Simulation summary

1. NbP (niobium phosphide) [R3m]: r2SCAN resistivity–mean free path product in the basal plane 10.66 10⁻¹⁶ Ω m², ρλ along the c-axis 9.505 10⁻¹⁶ Ω m²
2. Ta2WMo [P4/mmm]: PBEsol mean density of states in a window of roughly ±0.2 eV centred on E_F 0.673 states/eV per atom, average Fermi velocity 6.708 10⁵ m/s, G_Hill 84.47 GPa, VRH Young's modulus 228.2 GPa, elastic modulus C11 394.1 GPa, elastic modulus C12 186.7 GPa
3. AgCu₅ [P4/mmm], P = 20 GPa: HISS (remark: without LO-TO splitting) highest-frequency Γ mode without LO–TO splitting 289 1/cm
4. Co₉CuPd₂ [Immm]: r2SCAN mean density of states in a window of roughly ±0.4 eV centred on E_F 0.788 states/eV per atom, spin polarisation near the Fermi level -69.03 %, maximum zone-centre vibrational frequency of the computational cell 255.9 1/cm, highest spin moment of any atom 2.071 μ_B, formation energy referenced to the I4/mmm phases of Co₃Pd and Co₃Cu 1.375 meV atom⁻¹
5. 1T-niobium diselenide, P = 4 GPa: HSE06+D3(BJ) cell volume per atom 18.8 Å³/atom; vs lab value: NbSe2 (P-6m2) at ambient pressure: volume = 22.24 Å³/atom (diffraction)
6. Ir₅Si [Cmmm]: PBEsol θ_D^el 378.4 K
7. SrBiBS₄ [C2/m], (100) biaxial strain, ε = +1.2%: optB86b-vdW calculated band gap 1.83 eV
8. A15 Mo₃Sn [Pm-3n]: r2SCAN+SOC cell volume per atom 16.5 Å³/atom
9. MoNi₂Al [P4/mmm]: PET-OMAD-S (machine-learned potential) (remark: without LO-TO splitting) highest-frequency Γ mode without LO–TO splitting 337 1/cm
10. BaLa₂HfO₆ [R3]: PBEsol static dielectric constant ε_0 19.7
11. Mg₂Zn₂SnGeO₈ [C2/m]: r2SCAN min. optical phonon freq. at Γ (imag. as negative) 131.8 1/cm
12. Hf₄ZnGeC₂ [P-6m2], in the unit cell of Hf₄AuGeC₂: r2SCAN mean NN distance 2.429 Å, ⟨d_NN⟩ (Zn site, 12-fold coordination) 3.115 Å
13. Al₄P₃Bi [R3m]: r2SCAN (remark: without LO-TO splitting) highest-frequency Γ mode without LO–TO splitting 435 1/cm
14. In₂Ga₂SSe₃ [Pm]: r2SCAN+rVV10 (remark: doubtful: it includes the strain energy of another functional's geometry) formation energy from the elements -0.67 eV/atom
15. Ga₂O₃ (gallium oxide) [R-3], P = 3 GPa: r2SCAN relative volume variation -1.554 %
16. La2Sc [Cmcm]: SG4 cell volume per atom 31.0 Å³/atom